Task: estimate the r²SCAN+rVV10 result for AlP in P-3m1.
Answer: calculated least direct gap 2.14 eV
When AlP (F-43m) is measured, the smallest direct gap is 3.6 eV (298 K).

Q: What does r²SCAN+U give for Co<sub>2</sub>Sr<sub>3</sub>O<sub>6</sub> in Imm2?
A: The calculated least direct gap is 1.50 eV.

Q: What does HSE06 give for V<sub>2</sub>TlS<sub>4</sub> in Imm2?
A: The calculated least direct gap is 1.12 eV.

Task: estimate the HSE06 result for LuOF in P4/nmm.
Answer: calculated least direct gap 6.44 eV

Q: What does r²SCANh give for ScBS3 in P21?
A: The calculated least direct gap is 2.70 eV, the density is 2.48 g/cm³ and the energy above competing phases is 118 meV/atom.

Task: estimate the HSE06 result for Sn<sub>2</sub>NaBS<sub>6</sub> in I-42d.
Answer: calculated least direct gap 3.04 eV

Q: What does HSE06 give for CdLi<sub>2</sub>SiSe<sub>2</sub>S<sub>2</sub> in Pmn2<sub>1</sub>?
A: The calculated least direct gap is 3.51 eV.

Task: estimate the r2SCAN result for KScS2 in R-3m.
Answer: calculated least direct gap 2.84 eV

Q: What does r²SCAN+rVV10 give for Fe<sub>3</sub>LiK<sub>2</sub>P<sub>4</sub> in Ibam?
A: The calculated least direct gap is 0.31 eV.

Q: What does HSE06 give for ZnRbSb in P6<sub>3</sub>/mmc?
A: The calculated least direct gap is 1.27 eV.

Q: What does HSE06 give for Bi<sub>2</sub>Ag<sub>3</sub>Cs<sub>3</sub> in Cmcm?
A: The calculated least direct gap is 1.03 eV.

Task: estimate the HSE06 result for filled skutterudite Fe<sub>4</sub>ThP<sub>12</sub>.
Answer: calculated least direct gap 1.26 eV

Q: What does HSEsol give for half-Heusler BiMgLi?
A: The calculated least direct gap is 1.13 eV, the density is 5.25 g/cm³ and the energy above competing phases is -66 meV/atom.
When it is measured, the band gap is 0.4 eV (antifluorite type).

Task: estimate the HSE06 result for InMgPTe in Pmn2<sub>1</sub>.
Answer: calculated least direct gap 1.94 eV and density 4.22 g/cm³

Task: estimate the HSE06 result for CsAcF4 in R-3m.
Answer: calculated least direct gap 8.13 eV

Task: estimate the PBE result for Ba2 Cs1 I6 Tl1 in R3.
Answer: calculated least direct gap 4.02 eV

Task: estimate the rev-vdW-DF2 result for CaBi2Se4 in R-3m.
Answer: calculated least direct gap 0.63 eV

Q: What does r²SCANh give for InLuTeO<sub>6</sub> in P321?
A: The calculated least direct gap is 4.34 eV, the calculated band gap with spin-orbit coupling is 4.30 eV, the density is 7.48 g/cm³ and the energy above competing phases is -17 meV/atom.

Task: estimate the HSE06 result for Tl2Hf3O7 in P21/m.
Answer: calculated least direct gap 3.68 eV, calculated band gap with spin-orbit coupling 3.32 eV, density 8.39 g/cm³ and energy above competing phases 60 meV/atom

Task: estimate the HSE06 result for NbLi<sub>2</sub>CsS<sub>4</sub> in I-42m.
Answer: calculated least direct gap 3.06 eV

Task: estimate the HSE06 result for CaSnN2 in I41/amd.
Answer: calculated least direct gap 2.20 eV
When CaSnN2 (R-3m) is measured, the band gap is 2.3 eV (UV-vis diffuse reflectance).

Q: What does HSE06 give for Te<sub>2</sub>IBr in C2/m?
A: The calculated least direct gap is 1.63 eV.

Q: What does r2SCAN give for ZnCN2 in R-3m?
A: The calculated least direct gap is 3.77 eV.

Q: What does r²SCAN+rVV10 give for CuBa<sub>2</sub>TeO<sub>6</sub> in I4/mmm?
A: The calculated least direct gap is 1.15 eV.